DFT results

When InGa2 in R-3m is calculated with hybrid DFT (HSE06), the calculated band-gap energy is 0.00 eV.
We ran HISS on Ra2Be4AsP3 in Amm2 and found that its calculated band-gap energy is 1.17 eV.
When CoSnPb in Ima2 is calculated with hybrid DFT (HSE06), the calculated band-gap energy is 0.00 eV.
We ran DFT (r2SCAN) on Si4C3Ge in P-43m (under 4 GPa) and found that its calculated band-gap energy is 0.00 eV.
We ran MS0 on alpha-GeTe in R3m and found that its calculated band-gap energy is 0.37 eV. Experiment gives it an optical gap of 0.8 eV (crystalline, approximate absorption edge, probably Burstein-shifted above the true gap).
We ran DD-RSH-CAM on YSi2TaO8 in I-4m2 and found that its calculated band-gap energy is 6.59 eV.
We ran hybrid DFT (HSE06) on PtGeSTe in C2/m and found that its calculated band-gap energy is 0.00 eV.
We ran PBEsol+DMFT on hexagonal palladium monotelluride (ε_biax = +0.5% in the (0001) plane) and found that its calculated band-gap energy is 0.00 eV. Experimentally, unstrained PdTe (P63/mmc) has a band gap of 0 eV (a metal, no gap).
When K2HgSnSe4 in I-42m (-1.5% biaxial strain in the (001) plane) is calculated with DFT (PBEsol), the calculated band-gap energy is 1.44 eV. When unstrained K2HgSnSe4 (tetragonal) is measured, the band gap is 2.01 eV.
When LaZnAl in P-6m2 is calculated with hybrid DFT (HSE06), the calculated band-gap energy is 0.00 eV.
When KMgAsCl6 in P312 is calculated with hybrid DFT (HSE06), the calculated band-gap energy is 4.51 eV.
We ran DFT (PBEsol) on palladium diarsenide (PdAs2) in Pa-3 and found that its calculated band-gap energy is 0.00 eV.
We ran optPBE-vdW on Sc2AlN3 in P2/m and found that its calculated band-gap energy is 0.49 eV.
When LiInSn2O6 in R3 is calculated with DFT-LDA, the calculated band-gap energy is 1.72 eV.
When MgPtPdSi in Pmmm (on the lattice of MgPtPdGe) is calculated with hybrid DFT (HSE06), the calculated band-gap energy is 0.00 eV.
When Y2ScCu3O6 in C2/m is calculated with DFT (PBEsol) (remark: doubtful: it relaxed to a cell whose proportions differ from the given one's by over 8%), the calculated band-gap energy is 2.48 eV.